DFT results

C54-TiSi2 by AM05 -> mean density of states in a window of roughly ±0.4 eV centred on EF 0.367 states/eV per atom
cubic perovskite SrFeO3 (Pm-3m) by HSE06 hybrid DFT -> mean density of states in a window of roughly ±0.4 eV centred on EF 0.079 states/eV per atom, spin polarization around the Fermi energy 98.80 %, maximum local spin moment 3.631 μ_B [experimental value: ordered moment = 2.7 μB (cubic perovskite, for Fe, 77 K, stoichiometric, helical order)]
Rh2InP (Pmmn) by HSE06 hybrid DFT -> theoretical energy gap 0.00 eV
HfZrB4(11-20) (P6/mmm), 9.4 Å thick layer by HSE06 hybrid DFT -> mean density of states in a window of roughly ±0.2 eV centred on EF 0.335 states/eV per atom
Ca2Zn2Bi3 (P-1), In substituting for Bi (next to 1 Bi, 6 Ca and 1 Zn), substitution level 1/12 by DFT-LDA -> energy of substitution 0.59 eV
stannite Cu2ZnSiTe4 (I-42m), Ag substituting for Cu, 1 in 8 by HSE06 hybrid DFT -> theoretical widest band gap in the vicinity of the Fermi level 1.113 eV, theoretical electronic gap between occupied and empty levels 1.113 eV [experimental value: undoped Cu2ZnSiTe4 (tetragonal, I-42m): band gap = 1.47 eV]
Sn2Ge2SSe7 (P3m1), neutral Ge-on-Se antisite (site 1 of 7), 36-atom cell, from the pure elements by HSE06+D3(BJ) (remark: doubtful: it includes the strain energy of another functional's geometry) -> formation enthalpy 0.75 eV
Se(111) (Pm-3m), 12.9 Å thick layer by DFT-LDA -> E_vac − EF 5.18 eV [experimental value: Se (gray, P3121): work function = 5.9 eV (listed as electronic, not thermal, work function)]
Lu2Si2O7 (P21/c) by SevenNet-l3i5 (machine-learned potential) -> average volume per atom 12.6 Å³/atom [experimental value: Lu2Si2O7 (C2/m): volume = 12.51 Å³/atom (293 K, diffraction)]
LaRh2CoGa4(11-20) (R-3m), 6.2 Å thick layer by HSE06 hybrid DFT -> E_vac − EF 4.05 eV
rhombohedral Sb (R-3m), Mg substituting for Sb, 1 in 32 by HSE06 hybrid DFT -> energy of substitution -0.14 eV
Mg2Pd5Ag3Au2 (Cm) by EAM (force field) -> vt (polycrystal) 1.639 km s⁻¹, ΘD (elastic) 216.4 K
VMo2NbS8 (Cm), neutral S vacancy (site 8 of 8), 24-atom supercell by r²SCAN+D3(BJ) -> mean density of states in a window of roughly ±0.4 eV centred on EF 0.396 states/eV per atom
TlTaF6 (Fm-3m), Zr substituting for Ta, 1 in 4 by DSH (remark: doubtful) -> M_tot per cell 1 μ_B
Mg2ZnO3, (001) slab, ~13 Å thick ({100} of the parent cubic lattice), outermost Zn replaced by Hg by DFT-LDA -> theoretical energy gap 0.00 eV
CsInBr2 (C2/c) by DFT (PBEsol) -> heat of formation -1.29 eV/atom